Computed values

| Crystal | Space group | Case | Theory | Atomic volume [A^3/atom] | observed |
|---|---|---|---|---|---|
| hexagonal GaBNAs | P-6m2 | - | r2SCAN+rVV10 | 16.2 | - |
| Rb2TeBr3Cl3 | Cm | - | BLYP | 39.5 | - |
| tetragonal La2Ni | I4/mcm | - | hybrid DFT (HSE06) | 27.2 | - |
| Nb6InSn | Pm-3 | +1% uniaxial strain along [001] | PET-MAD-S 1.6 (machine-learned potential) | 18.9 | - |
| trigonal Na3In2GaO6 | P-31m | -2% uniaxial strain parallel to [0001] | MACE-MPA-0 (machine-learned potential) | 12.2 | - |
| trigonal Ni8Li3Cu | P-3m1 | - | PET-OMat-S (machine-learned potential) | 11.0 | - |
| trigonal Ag3Al2GaSe6 | P31m | - | DFT (PBEsol) | 21.0 | - |
| C40 VSi2 | P6222 | - | DFT (LDA) | 12.3 | volume = 12.82 Å³/atom (diffraction) |
| monoclinic TaMo5 | P2/m | - | DFT (PBEsol) | 15.7 | - |
| hexagonal BaTlS6I | P-6m2 | - | DFT (PBEsol) | 29.8 | - |
| orthorhombic ordered LaNiAs0.5P0.5 | Amm2 | - | DFT (PBEsol) | 19.2 | - |
| K3AlP2 | Ibam | +0.8% biaxial strain in the (001) plane | DFT (PBEsol) | 28.7 | unstrained K3AlP2 (P-1): volume = 29.67 Å³/atom (diffraction) |